Simulation summary

DFT-PBEsol run on alpha-AgGaO2 (space group R-3m), Se substituting for Ag, 1 in 7 finished: calculated widest gap in the density of states around EF = 0.451 eV, calculated energy gap between occupied and unoccupied states = 0.000 eV [measured: undoped AgGaO2 (α, R-3m): band gap 2.4 eV]
N12 run on Ga2MnWO8 (space group #65), neutral hydrogen interstitial (H_i), simulation box of 24 atoms finished: net spin magnetisation per cell = 5 μB, maximum spin magnetic moment on a single atom = 2.572 μB
rev-vdW-DF2 run on Ni2CuAl4 (space group #166), (11-20) surface plane, 10.1-Å-thick slab finished: electronic DOS in a window of about ±0.2 eV centered on the Fermi energy = 0.367 states/eV per atom
PBEsol+D3 run on In2CS (space group P-4m2) finished: volume per atom = 20.0 Å³/atom
DFT-HSE06 run on Ti4SnC2Se (space group #187), (11-20) surface plane, 6.4-Å-thick slab finished: calculated Eg = 0.00 eV
DFT-r2SCAN run on Ta4W4Mo3 (space group #12), (100) surface plane, 14.3-Å-thick slab finished: work function = 3.83 eV
DFT-r2SCAN run on RuNi5Al6 (space group #65), (010) surface plane, 6.1-Å-thick slab finished: work function = 4.89 eV
HSE12 run on CsIF (space group I4/mmm) finished: CBM effective mass = 0.98 m0
SevenNet-l3i5 (machine-learned potential) run on T′-phase lanthanum cuprate, substitutional arsenic impurity at the oxygen site (AsO) (6-fold site), 1 out of 20 finished: substitution energy = 3.54 eV
DFT-HSE06 run on NiBi3 (space group Pnma), (010) surface, 6.1 Å film finished: work function = 3.96 eV
DFT (LDA) run on Sc4Rh2Ga (space group R-3m) finished: electronic DOS in a window of about ±0.4 eV centered on the Fermi energy = 0.683 states/eV per atom
DFT-r2SCAN run on Ir3Zn7 (space group #12), (100) surface plane, 6.7-Å-thick slab finished: electronic DOS in a window of about ±0.2 eV centered on the Fermi energy = 0.327 states/eV per atom
DFT-HSE06 run on SrLaAg2Ge2 (space group #164), (11-20) surface plane, 6.8-Å-thick slab finished: work function = 3.74 eV
DFT-HSE06 run on RuIr2Co9 (space group #187) (remark: doubtful: the cells may be in different spin or electronic states, so their differences needn't come from the stated change) finished: electronic DOS in a window of about ±0.4 eV centered on the Fermi energy = 0.409 states/eV per atom, spin polarization near EF = -12.70 %
DFT-HSE06 run on Tl3SeF (space group #11), (010) surface plane, 8.5-Å-thick slab finished: calculated Eg = 2.27 eV
r²SCAN+D3(BJ) run on InSbTe3 (space group #10), 2D sheet, number of layers: 2 finished: cleavage energy = 0.33 J/m^2
r²SCAN+D3(BJ) run on ordered InP0.5Sb0.5 (space group #122), (110) surface plane, 6.6-Å-thick slab finished: surface energy γ = 0.70 J/m^2
DFT-HSE06 run on Ba2Pt6GaAs (space group R-3m), (11-20) surface, 13.4 Å film finished: work function = 4.25 eV
r²SCAN+SOC run on BaMgAu (space group #129), (101) surface plane, 11.9-Å-thick slab finished: electronic DOS in a window of about ±0.2 eV centered on the Fermi energy = 0.731 states/eV per atom
MS0 run on Fr2Pd3Te4 (space group #69), (110) surface plane, 11.9-Å-thick slab (remark: doubtful: it includes the strain energy of another functional's geometry) finished: surface energy γ = 0.56 J/m^2
DFT-PBEsol run on Sc2AsS (space group #166) finished: electronic DOS in a window of about ±0.4 eV centered on the Fermi energy = 0.385 states/eV per atom
BEEF-vdW run on ScNiSn (space group #189), (10-10) surface plane, 18.5-Å-thick slab finished: electronic DOS in a window of about ±0.2 eV centered on the Fermi energy = 0.555 states/eV per atom
DFT-r2SCAN run on Ag2SiTe3 (space group #14), (010) surface plane, 10.9-Å-thick slab finished: conduction band minimum below the vacuum level = 4.08 eV
PET-OMat-S (machine-learned potential) run on MgCuSi (space group P31m), neutral Si vacancy (next to 6 Cu and 3 Mg), 27-atom cell, from the pure elements finished: E_form = 0.32 eV
DFT-r2SCAN run on YCo2Ge2 (space group #129), (100) surface plane, 8.0-Å-thick slab finished: work function = 4.13 eV
GAM run on Sr3Rh2Cu (space group #167), neutral interstitial copper (Cu_i), 24 atoms per supercell, pure elements as reference (remark: doubtful: it includes the strain energy of another functional's geometry) finished: E_form = 0.30 eV
DFT (LDA) run on CaMgLa2 (space group P4/mmm), Zr substituting for Ca, 1 in 8 finished: electronic DOS in a window of about ±0.4 eV centered on the Fermi energy = 1.354 states/eV per atom
PET-OMat-S (machine-learned potential) run on VAu6Cu (space group #47), neutral gold vacancy (Vac_Au) (site 2 of 4), 32 atoms per supercell, pure elements as reference finished: E_form = 0.53 eV
DFT-HSE06 run on UAsS (space group #129), (100) surface plane, 3.8-Å-thick slab finished: calculated Eg = 0.00 eV [measured: bulk UAsS (P4/nmm): band gap 0 eV (a metal, no gap)]
DFT-HSE06 run on Ge3C2 (space group I-4m2), neutral Ge vacancy (site 4 of 4), 50-atom cell finished: electronic DOS in a window of about ±0.4 eV centered on the Fermi energy = 0.000 states/eV per atom
DFT-PBEsol run on Ru3Co2Cu (space group #38), (010) surface plane, 6.6-Å-thick slab finished: electronic DOS in a window of about ±0.2 eV centered on the Fermi energy = 1.386 states/eV per atom, spin polarization near EF = 3.33 %, maximum spin magnetic moment on a single atom = 1.644 μB
r²SCAN+rVV10 run on RhCu5 (space group P4/mmm), (110) surface, 5.5 Å film finished: surface energy γ = 2.17 J/m^2